{"formula": "NiAs-type barium oxide", "xc": "rigid-ion Morse (force field)", "V/N [A^3/atom]": 20.9}
{"formula": "orthorhombic YBiO2Se", "sg": "Cmcm, no. 63", "xc": "DFT (PBEsol)", "polycrystalline longitudinal sound velocity [km s⁻¹]": 4.124, "isotropic aggregate V_S [km s⁻¹]": 2.123, "elastic Debye temperature θ_D [K]": 272.2}
{"formula": "Co2FeSi", "sg": "Fm-3m", "xc": "r2SCAN meta-GGA", "remark": "without LO-TO splitting", "highest phonon wavenumber at q = 0 (without LO–TO splitting) [cm^-1]": 331}
{"formula": "rhombohedral lead magnesium tin telluride (Pb2MgSnTe4)", "sg": "R3m, no. 160", "case": "-1% biaxial strain in the (11-20) plane", "xc": "optB86b-vdW", "computed band gap [eV]": 0.34}
{"formula": "rhombohedral CdAl4As4S", "sg": "R3m, no. 160", "xc": "DFT (PBEsol)", "B_0 [GPa]": 70}
{"formula": "Pb3Ge11", "sg": "R3m", "xc": "PET-OMAD-S (machine-learned potential)", "remark": "without LO-TO splitting", "highest phonon wavenumber at q = 0 (without LO–TO splitting) [cm^-1]": 262}
{"formula": "cubic W-Ir compound W3Ir", "sg": "Pm-3n, no. 223", "xc": "SevenNet-0 (machine-learned potential)", "minimum optical phonon frequency ω_min at the Γ point (imaginary modes negative) [cm^-1]": 79.32}
{"formula": "cubic calcium cadmium silicide (Ca2CdSi)", "sg": "Fm-3m, no. 225", "xc": "r2SCAN meta-GGA", "ρ [g/cc]": 3.675, "average nearest-neighbor distance [angstrom]": 3.187, "a [angstrom]": 7.361, "mean Cd-site bond distance (CN = 8) [angstrom]": 3.187}
{"formula": "rhombohedral gallium antimonide (GaSb)", "sg": "R-3m, no. 166", "case": "+2% uniaxial strain along [0001]", "xc": "HSE06 hybrid DFT", "computed band gap [eV]": 0.40, "experiment": "unstrained GaSb (zinc blende, F-43m): band gap = 0.81 eV (0 K, low-temperature photoluminescence)"}
{"formula": "CaZrP2O8", "sg": "P-3m1", "xc": "DFT-LDA", "formation energy per atom [eV atom⁻¹]": -3.10}
{"formula": "orthorhombic NaLi2Zr3Rh3Sn3", "sg": "Imm2, no. 44", "xc": "HSE06 hybrid DFT", "V/N [A^3/atom]": 17.0}
{"formula": "trigonal indium antimonide (In3Sb2)", "sg": "P-3m1, no. 164", "xc": "r2SCAN meta-GGA", "a [angstrom]": 4.930, "c-axis length [angstrom]": 7.392, "ρ [g/cc]": 6.275, "average nearest-neighbor distance [angstrom]": 3.055}
{"formula": "monoclinic Cd2Si2P3Bi", "sg": "C2, no. 5", "xc": "DFT (PBEsol)", "formation energy per atom [eV atom⁻¹]": -0.05}
{"formula": "triclinic H3S2", "sg": "P1, no. 1", "case": "at 1.5 GPa", "xc": "DFT-LDA", "computed direct band gap [eV]": 3.598}
{"formula": "monoclinic Ba2HgO2Br2", "sg": "C2/m, no. 12", "case": "+2.4% uniaxial strain along [001], other dimensions held", "xc": "DFT (PBEsol)", "E_strained − E_unstrained [meV/atom]": 2.528, "uniaxial normal stress (compression negative) [GPa]": 1.282}
{"formula": "Hf2PtSe6", "sg": "R-3", "xc": "DFT-LDA", "computed band gap [eV]": 0.47}
{"formula": "BaAsH", "sg": "P21/m", "xc": "GW (G₀W₀@r2SCAN)", "computed band gap [eV]": 1.55}
{"formula": "tetragonal LiCaBN2", "sg": "I-4m2, no. 119", "xc": "N12", "remark": "without LO-TO splitting", "highest phonon wavenumber at q = 0 (without LO–TO splitting) [cm^-1]": 1731}
{"formula": "MgAgAl4", "sg": "C2/m", "case": "+2.4% biaxial strain in the (001) plane", "xc": "EAM (force field)", "remark": "without LO-TO splitting", "highest phonon wavenumber at q = 0 (without LO–TO splitting) [cm^-1]": 323}
{"formula": "orthorhombic Ca2SnSe2S", "sg": "Imm2, no. 44", "xc": "PET-OMAD-S (machine-learned potential)", "V/N [A^3/atom]": 24.9}
{"formula": "IrRh", "sg": "I41/amd", "xc": "PBEsol+DMFT", "maximum PM-phase persistent d-shell moment [μ_B]": 0.103, "max. instantaneous d moment [μ_B]": 1.291, "quasi-particle mass in units of the bare band mass": 1.106}
{"formula": "cubic ordered W0.375Mo0.625", "sg": "Im-3m, no. 229", "xc": "optB88-vdW", "V/N [A^3/atom]": 15.9}
{"formula": "tetragonal Ir-Cu-Al compound IrCuAl6", "sg": "P4/mmm, no. 123", "xc": "MACE-MPA-0 (machine-learned potential)", "remark": "without LO-TO splitting", "highest phonon wavenumber at q = 0 (without LO–TO splitting) [cm^-1]": 327}
{"formula": "trigonal TiCr2CN2", "sg": "P3m1, no. 156", "xc": "BEEF-vdW", "remark": "doubtful: the cells may be in different spin or electronic states, so their differences needn't come from the stated change", "mean density of states in a window of roughly ±0.2 eV centred on E_F [states/eV per atom]": 0.489}
{"formula": "hexagonal dimanganese nitride (Mn2N)", "sg": "P63/mmc, no. 194", "case": "at 2 GPa", "xc": "HISS", "V/N [A^3/atom]": 8.5}
{"formula": "cubic Sr4Po3S", "sg": "Pm-3m, no. 221", "xc": "DFT (PBEsol)", "isotropic aggregate V_S [km s⁻¹]": 1.913, "elastic Debye temperature θ_D [K]": 191.6}
{"formula": "monoclinic H2MgO2", "sg": "Cm, no. 8", "xc": "DD-r2SCANH", "computed band gap [eV]": 9.05}
{"formula": "monoclinic hafnium tantalum vanadium carbide (HfTa2VC2)", "sg": "Pm, no. 6", "xc": "rev-vdW-DF2", "remark": "doubtful: it includes the strain energy of another functional's geometry", "formation energy per atom [eV atom⁻¹]": -0.56}
{"formula": "cubic KAgRbIrH6", "sg": "F-43m, no. 216", "xc": "DFT (PBEsol)", "effective mass of electrons [m_e]": 0.57}
{"formula": "Cu3Au-type VIr3", "xc": "TPSS", "computed band gap [eV]": 0.00}
{"formula": "tetragonal HfZrGe2As2", "sg": "P4mm, no. 99", "xc": "optPBE-vdW", "remark": "doubtful", "mean density of states in a window of roughly ±0.2 eV centred on E_F [states/eV per atom]": 0.387}
{"formula": "orthorhombic ZrNbCN", "sg": "Pmma, no. 51", "xc": "r2SCAN+rVV10", "mean density of states in a window of roughly ±0.2 eV centred on E_F [states/eV per atom]": 0.213}